{"compound": "(111) fluorite-type lead fluoride surface", "system": "6.8 Å film", "method": "DFT (LDA)", "conduction band minimum below the vacuum level [eV]": 2.41}
{"compound": "Bi1 Sb1 Te3", "space_group": "P2/m", "system": "two-dimensional crystal, 1 layer", "method": "DFT (LDA)", "conduction band minimum below the vacuum level [eV]": 4.32}
{"compound": "Al1 In1 Se1 Te1", "space_group": "P3m1", "system": "two-dimensional crystal, 2 layers", "method": "DFT-r2SCAN", "remark": "doubtful", "conduction band minimum below the vacuum level [eV]": 3.85}
{"compound": "(11-20) ordered Sc0.5Ga0.5N surface", "space_group": "P3m1", "system": "6.8 Å film", "method": "DFT-HSE06", "conduction band minimum below the vacuum level [eV]": 2.13}
{"compound": "Sb2 Se1 Te2", "space_group": "R3m", "system": "two-dimensional crystal, 1 layer", "method": "r²SCAN+rVV10", "remark": "doubtful", "conduction band minimum below the vacuum level [eV]": 4.07}
{"compound": "3R-tungsten disulfide", "system": "two-dimensional crystal, 3 layers", "method": "PBE0@PBE", "remark": "doubtful", "conduction band minimum below the vacuum level [eV]": 3.28}
{"compound": "(010) ordered Sn0.5Si0.5O2 surface", "space_group": "P2_1/c", "system": "9.1 Å film", "method": "HSE06@PBE", "conduction band minimum below the vacuum level [eV]": 5.46}
{"compound": "Br1 Cl3 N4 Ti4", "space_group": "Fmm2", "system": "two-dimensional crystal, 1 layer", "method": "PBE0", "remark": "doubtful", "conduction band minimum below the vacuum level [eV]": 5.21}
{"compound": "(100) rutile germanium dioxide surface", "system": "13.3 Å film", "method": "HSE06@PBE", "conduction band minimum below the vacuum level [eV]": 5.98}
{"compound": "S1 Se1 W1", "space_group": "R3m", "system": "two-dimensional crystal, 3 layers", "method": "PBE+D3(BJ)", "remark": "doubtful", "conduction band minimum below the vacuum level [eV]": 5.06}
{"compound": "4H-tin disulfide", "system": "two-dimensional crystal, 3 layers", "observed": "SnS2 (P-3m1): electron affinity 4.16 eV (single crystal, 300 K, slight surface contamination, possible band bending, XPS and IPES)", "method": "RPBE+D3", "conduction band minimum below the vacuum level [eV]": 5.17}
{"compound": "β-indium monoselenide", "system": "two-dimensional crystal, 1 layer", "observed": "InSe (layered, R3m): electron affinity 4.45 eV (few layers)", "method": "HSE06@PBE", "conduction band minimum below the vacuum level [eV]": 4.09}
{"compound": "potassium hexafluoroplatinate(IV)", "space_group": "P-3m1", "system": "(10-10) surface plane, 10.2 Å film", "method": "DFT-r2SCAN", "conduction band minimum below the vacuum level [eV]": 3.34}
{"compound": "(001) Mg2 O3 Zn1 surface", "space_group": "I4/mmm", "system": "19.0 Å film", "method": "DFT (LDA)", "conduction band minimum below the vacuum level [eV]": 2.56}
{"compound": "Ga5AsSb4", "space_group": "Imm2", "system": "(100) surface, 4.3 Å film", "method": "DFT-PBE", "conduction band minimum below the vacuum level [eV]": 3.89}
{"compound": "β-Si3N4", "space_group": "P63/m", "system": "(0001) surface, 4.4 Å film", "observed": "Si3N4 (amorphous): electron affinity 2.1 eV", "method": "DFT (LDA)", "conduction band minimum below the vacuum level [eV]": 4.92}